NaCl-type argentous fluoride / LDA (remark: without LO-TO splitting) / highest zone-center phonon frequency 215 cm-1; vs measured: zone-centre TO phonon = 5.1 THz (NaCl structure)
ordered W0.5Mo0.5Se2 (space group Pmma, orthorhombic), +0.5% equibiaxial strain in (001) / GGA-PBE / calculated smallest direct gap 1.103 eV; vs measured: unstrained W0.5Mo0.5Se2 (alloy, P63/mmc): smallest direct gap = 1.56 eV (optical absorption at room temperature)
tantalum dioxide fluoride (space group P4/mmm, tetragonal), -1.5% strain applied along the [110] axis / GGA-PBEsol / volume 15 Å³/atom
tin(IV) oxide (space group C2, monoclinic), +2% (001) biaxial strain, out-of-plane dimension fixed / PBE0@PBE / calculated smallest direct gap 4.691 eV; vs measured: SnO2 (P42/mnm): band gap = 3.5 eV (n-type electrode)
Y4Co2NiAl16 (space group P4/mmm) / GGA-PBE / volume 18 Å³/atom
N1 O2 Ru1 Sr1 (space group P4/mmm, tetragonal) / GGA-PBEsol (remark: doubtful: it includes the strain energy of another functional's geometry) / formation energy -1.3 eV/atom
Fe1 Ni2 (space group Cmmm, orthorhombic), +0.75% equibiaxial strain in (100) / GGA-PBE / density of states within about 0.2 eV of the Fermi level 0.831 states/eV per atom / spin polarisation near the Fermi level -62.13 % / largest spin moment on one atom 2.764 μB / energy relative to the unstrained cell 0.759 meV/atom / mean in-plane stress, positive in tension 1.639 GPa
Hf4WC5 (space group R-3m) / r²SCAN / density of states within about 0.2 eV of the Fermi level 0.178 states/eV per atom
C1 Hf1 N1 V1 (space group R3m, rhombohedral) / MACE-MPA-0 (machine-learned potential) / bulk modulus 245 GPa
beta-tin Si (space group I41/amd), +2.4% uniaxial strain along [110], other dimensions held / GGA-PBEsol / mean distance to the nearest neighbour 2.501 Å / shortest distance from Si to its first shell of neighbours 2.501 Å / longest distance from Si to its first shell of neighbours 2.644 Å
Au2In6Sn (space group P-3m1), P3m1 order with 33% unlike pairs / PET-MAD-S 1.6 (machine-learned potential) / volume 26 Å³/atom
InGaAl2P4 (space group P3m1), P3m1 order with 10% unlike pairs / MACE-MPA-0 (machine-learned potential) / volume 22 Å³/atom
Al1 F6 K1 Mn1 (space group Imma, orthorhombic) / r²SCAN / largest spin moment on one atom 4.630 μB
tetragonal perovskite PbVO3, ferromagnetic configuration / GGA-PBEsol / formation energy -1.9 eV/atom
Li2 Pb1 Sn1 (space group P4/mmm, tetragonal) / rVV10 (remark: doubtful: it includes the strain energy of another functional's geometry) / formation energy -0.3 eV/atom
Pt5InAl (space group P4/mmm) / PET-OMat-S (machine-learned potential) / shear modulus (Hill average) 51.24 GPa / Young's modulus (Hill average) 140.0 GPa / elastic constant C11 222.6 GPa / elastic constant C12 152.1 GPa / elastic constant C13 152.2 GPa / elastic constant C33 215.0 GPa